Q: What does r2SCAN+D3(BJ) give for Al2PAs in R3m (-1% uniaxial strain along [1-100])?
A: The calculated smallest direct gap is 2.561 eV.

Q: What does PBE+D3(BJ) give for MoSSe in P3m1?
A: The V/N is 18.4 Å³/atom.

Q: What does SevenNet-0 (machine-learned potential) give for MnZn3 in Pm-3m (remark: not the ground state)?
A: The aggregate compressional wave velocity VP is 3.592 km/s, the polycrystalline transverse sound velocity is 1.579 km/s and the Debye temperature (elastic) is 221.2 K.

Q: What does PW91 give for Ti2ZrBa3O9 in P-3m1?
A: The V/N is 13.8 Å³/atom.

Q: What does MEAM (force field) give for wurtzite AlN in P63mc (+1.6% biaxial strain in the (10-10) plane)?
A: The V/N is 10.6 Å³/atom.
Experimentally, unstrained AlN (P63mc) has a volume of 10.43 Å³/atom (diffraction).

Q: What does PET-MAD-S 1.6 (machine-learned potential) give for HfSiC2 in P3m1 (-0.5% biaxial strain in the (11-20) plane)?
A: The V/N is 13.0 Å³/atom.

Q: What does PBE0 give for SnLi2Pb in Fm-3m ([110], [001] shear strain component = +3%)?
A: The calculated band-gap energy is 0.00 eV.

Q: What does PBEsol give for BST 50/50 in Pm?
A: The calculated band-gap energy is 1.96 eV.
As measured, Ba0.5Sr0.5TiO3 (alloy, Pm-3m) has an optical gap of 3.96 eV (film).